DFT results

MACE-MPA-0 (machine-learned potential) predicts that Cs₂ThBr₆ (Fm3̄m) (remark: without LO-TO splitting) has a top zone-centre optical mode of 185 1/cm.

SevenNet-l3i5 (machine-learned potential) gives BaAg₂Ge₃ (P6/mmm) (remark: without LO-TO splitting) a top zone-centre optical mode of 131 1/cm.

DFT (PBEsol) gives SrCu2SiTe4 (I222) (remark: doubtful: it relaxed to a cell whose proportions differ from the given one's by over 8%; without LO-TO splitting) a top zone-centre optical mode of 342 1/cm.

MACE-MPA-0 (machine-learned potential) predicts that a two-dimensional crystal of diarsenic triselenide (As₂Se₃) (biaxial in-plane strain ε = -1.2%) (remark: without LO-TO splitting) has a top zone-centre optical mode of 254 1/cm.

BLYP predicts that RbCdCl₂Br (P4/mmm) (remark: without LO-TO splitting) has a top zone-centre optical mode of 201 1/cm.

DFT (PBEsol) predicts that Co₄Pt₅In (P4/mmm) (remark: without LO-TO splitting) has a top zone-centre optical mode of 259 1/cm.

MACE-MPA-0 (machine-learned potential) gives Sn₅GeC₄ (Cm) (remark: without LO-TO splitting) a top zone-centre optical mode of 496 1/cm.

DFT (PBEsol) gives IrAgNi₂Al₄ (R3̄m) (remark: without LO-TO splitting) a top zone-centre optical mode of 326 1/cm.

r2SCAN+D3(BJ) gives C₆Cl₄S₄ (P2₁/c) (remark: without LO-TO splitting) a top zone-centre optical mode of 1599 1/cm.

MACE-MPA-0 (machine-learned potential) predicts that BaZrPd₂Sb₂ (P3̄m1) (remark: without LO-TO splitting) has a top zone-centre optical mode of 148 1/cm.

PET-OMat-S (machine-learned potential) gives Li₂CdGeTe₄ (I4̄2m) (remark: without LO-TO splitting) a top zone-centre optical mode of 325 1/cm.

HSE06 hybrid DFT gives RhCu7 (Fm-3m) (remark: without LO-TO splitting) a top zone-centre optical mode of 256 1/cm.

DFT (PBEsol) gives Nb₂Rh (Fmmm) (remark: without LO-TO splitting) a top zone-centre optical mode of 216 1/cm.

PET-OMat-S (machine-learned potential) gives V₂Ru (I4/mmm) (remark: without LO-TO splitting) a top zone-centre optical mode of 356 1/cm.

r2SCAN+D3(BJ) predicts that C₂₀H₁₄N₂O₈ (P1̄) (remark: without LO-TO splitting) has a top zone-centre optical mode of 3219 1/cm.

optB88-vdW gives tetragonal caesium superoxide (-1.2% biaxial strain parallel to (001)) (remark: without LO-TO splitting) a top zone-centre optical mode of 1110 1/cm. In the lab, unstrained CsO2 (I4/mmm) shows a highest zone-centre phonon of 1134 cm⁻¹ (powder, 295 K, Raman).

MACE-MPA-0 (machine-learned potential) predicts that CeNi (Pm3̄m) (remark: without LO-TO splitting) has a top zone-centre optical mode of 107 1/cm.

DFT (PBEsol) gives Zr₂NbGe₂ (P4/mbm) (remark: without LO-TO splitting) a top zone-centre optical mode of 288 1/cm.

DFT (PBEsol) gives Cs₂N₃I (P4/mbm) (remark: without LO-TO splitting) a top zone-centre optical mode of 2155 1/cm.

MEAM (force field) predicts that Fe7Co3 (P3m1) (remark: without LO-TO splitting) has a top zone-centre optical mode of 292 1/cm.

rVV10 predicts that Te₂SbAsCl₂ (Cm) (remark: without LO-TO splitting) has a top zone-centre optical mode of 225 1/cm.

optPBE-vdW predicts that C₂₈H₂₀F₄N₆ (P2₁/m) (remark: doubtful: the cell isn't fully relaxed; without LO-TO splitting) has a top zone-centre optical mode of 3425 1/cm.

SevenNet-l3i5 (machine-learned potential) gives C₃GeSi₁₀ (R3m) (remark: without LO-TO splitting) a top zone-centre optical mode of 1089 1/cm.

rVV10 gives C₅H₅ClIAs (P2₁/m) (remark: without LO-TO splitting) a top zone-centre optical mode of 3101 1/cm.

DFT (PBEsol) predicts that wolframite indium orthotantalate (uniaxial strain ε = -1% along [100]) (remark: without LO-TO splitting) has a top zone-centre optical mode of 807 1/cm. Experimentally, unstrained InTaO4 (P2/c) has a highest zone-centre phonon of 829 cm⁻¹ (powder, Raman scattering).

MACE-MPA-0 (machine-learned potential) gives LiLuNiSi (F4̄3m) (remark: without LO-TO splitting) a top zone-centre optical mode of 460 1/cm.

SevenNet-l3i5+D3(BJ) (machine-learned potential) predicts that Y₂ScGaO₆ (R3̄) (remark: without LO-TO splitting) has a top zone-centre optical mode of 690 1/cm.

vdW-DF3-opt2 gives K₂BrI (P4/mmm) (remark: without LO-TO splitting) a top zone-centre optical mode of 142 1/cm.

PET-OMat-S (machine-learned potential) predicts that Pd₇Sn₃ (C2/m) (remark: without LO-TO splitting) has a top zone-centre optical mode of 187 1/cm.

r2SCAN meta-GGA predicts that U₂OsC₂ (I4/mmm) (+1.2% biaxial strain parallel to (001)) (remark: doubtful; without LO-TO splitting) has a top zone-centre optical mode of 605 1/cm.

PET-OMat-S (machine-learned potential) predicts that IrCu₁₁ (C2/m) (remark: without LO-TO splitting) has a top zone-centre optical mode of 249 1/cm.

HSE06+D3(BJ) gives C₅H₁₂N₂S (P2₁/c) (external pressure of 1 GPa) (remark: without LO-TO splitting) a top zone-centre optical mode of 3406 1/cm.